Simulation summary

HSE run on GeSb2STe3 (R3m), sheet, 1 layer (remark: doubtful) finished: ionization energy = 4.67 eV
LDA run on In3GaN3As (Pm), Cd-for-In substitution (next to 3 N), Cd doping level: 16.7% finished: density of states within about 0.4 eV of the Fermi level = 0.101 states/eV per atom
GGA-PBE run on Na3Cl2Br (11-20) surface (P-6m2), 8.0-Å-thick slab finished: mean distance to the nearest neighbour = 2.728 Å, distance between the film's outermost nuclei = 6.637 Å, shortest distance between two atoms = 2.667 Å
PBEsol+D3(BJ) run on 4H-SnS2 (P6_3mc), free-standing 2D crystal, 3 layers thick (remark: doubtful) finished: electron affinity = 5.28 eV; vs expt.: SnS2 (P-3m1): electron affinity 4.16 eV (single crystal, 300 K, slight surface contamination, possible band bending, XPS and IPES)
revPBE run on CuAu-type InGaP2, neutral missing In atom, 32-atom host supercell (remark: doubtful: the moment doesn't fit the electron count, so bands are partly filled on this k-mesh) finished: net spin moment of the cell = 0.778 μB, largest spin moment on one atom = 0.139 μB
GGA-PBEsol run on Sc2In intermetallic (P6_3/mmc), (10-10) surface plane, 17.3-Å-thick slab finished: density of states within about 0.2 eV of the Fermi level = 1.129 states/eV per atom
LDA run on SnSi2Ge3 (Imm2), (010) surface, 6.0 Å film, hydrogen-capped finished: distance between the film's outermost nuclei other than H = 4.182 Å, shortest distance between two atoms other than H = 2.356 Å
GGA-PBE run on Cd2HgS2Se (Cm), (010) surface, 6.2 Å film finished: calculated band gap = 1.61 eV
GGA-PBE run on VMoN2 (P63/mmc), (11-20) surface, 5.6 Å film finished: work function = 3.88 eV
PBE+D3(BJ) run on CaZn2Ge2 (P4/nmm), (100) surface, 4.2 Å film (remark: doubtful: it includes the strain energy of another functional's geometry) finished: surface energy = 1.07 J/m2
GGA-PBE run on cobalt nickel silicide Co2NiSi6 (P-3m1), neutral missing Co atom, 36-atom host supercell finished: density of states within about 0.4 eV of the Fermi level = 0.238 states/eV per atom
HSE run on ZrSiS (100) surface (P4/nmm), 8.8-Å-thick slab finished: work function = 4.45 eV
PET-OMat-S (machine-learned potential) run on TiMo3CN3 (P3m1), neutral Ti-on-Mo antisite defect (site 3 of 3), pure-element reservoirs, 32-atom supercell finished: defect formation energy = -1.74 eV
PBE+D3(BJ) run on W2SSe3 (Pmc2_1) finished: hole mass (harmonic mean over directions) = 0.790 m_e
LDA run on zinc-blende HfC finished: calculated widest gap near the Fermi level = 0.216 eV, calculated gap between filled and empty levels = 0.216 eV
r2SCAN+rVV10 run on Al2NP (11-20) surface (P3m1), 7.0-Å-thick slab finished: surface energy = 0.59 J/m2
PBE+U run on Ti2HfVO8 (Pm) finished: net moment = 0.08 μB/atom
HSE06@PBE run on In3Se2S, free-standing 2D crystal (remark: doubtful) finished: electron affinity = 4.12 eV
HSE run on Y2C, (11-20) film, about 7 Å thick, with Ti for the outermost Y finished: net moment = 0.32 μB/atom
HSE run on In2BrI (Amm2) finished: calculated smallest direct gap = 1.388 eV
HSE run on strontium boride SrB6 (Pm-3m), (311) surface plane, 3.8-Å-thick slab finished: calculated smallest direct gap = 0.656 eV; vs expt.: bulk SrB6 (cubic hexaboride, Pm-3m): band gap 1.15 eV (single crystal, ARPES)
LDA run on zirconium titanium oxide ZrTiO4 (I4_1/a), (001) surface plane, 5.2-Å-thick slab finished: surface energy = 1.40 J/m2
HSE06@PBE run on indium gallium aluminum phosphide InGa2AlP4 (Cm) finished: calculated band gap = 1.91 eV
GGA-PBEsol run on ferroelectric LiTaO3 (11-20) surface, 5.1-Å-thick slab finished: mean distance to the nearest neighbour = 1.856 Å, distance between the film's outermost nuclei = 4.761 Å, shortest distance between two atoms = 1.798 Å
rev-vdW-DF2 run on SnBiSbTe4 (R3m), free-standing 2D crystal, 2 layers thick finished: hole mass (harmonic mean over directions) = 0.369 m_e
GGA-PBEsol run on Na2Ge2Se5 (Cmcm), As-for-Se substitution (site 2 of 5), sublattice concentration 1/20 finished: lattice constant a = 13.53 Å, lattice constant b = 13.33 Å, lattice constant c = 10.61 Å, mean distance from the doped site to its nearest neighbour = 2.355 Å, change in volume per atom = -2.164 %
PBE+D3 run on magnesium cadmium zinc telluride MgCd2Zn2Te5 (Imm2), (010) surface plane, 8.9-Å-thick slab (remark: doubtful: it includes the strain energy of another functional's geometry) finished: surface energy = 0.43 J/m2
optB88-vdW run on WCu (P4/mmm), under -3% of biaxial strain in the (001) plane finished: density of states within about 0.4 eV of the Fermi level = 0.592 states/eV per atom
LDA run on strontium silver aluminum antimonide SrAg2AlSb (I4mm), (100) surface plane, 6.7-Å-thick slab finished: mean distance to the nearest neighbour = 2.702 Å, distance between the film's outermost nuclei = 5.094 Å, shortest distance between two atoms = 2.470 Å
GGA-PBEsol run on Li6CdTl5 intermetallic (P3m1), Ge-for-Tl substitution (site 5 of 5), sublattice concentration 1/15 finished: lattice constant a = 4.763 Å, lattice constant c = 12.14 Å, mean distance from the doped site to its 14 nearest neighbours = 3.062 Å, change in volume per atom = -1.446 %
GGA-PBE run on ScTaMo4 intermetallic (F-43m), W-for-Mo substitution, W doping level: 25% finished: density of states within about 0.4 eV of the Fermi level = 0.545 states/eV per atom
GGA-PBEsol run on Ti2ZrVGe2Si6 (C222) finished: energy of formation = -0.56 eV/atom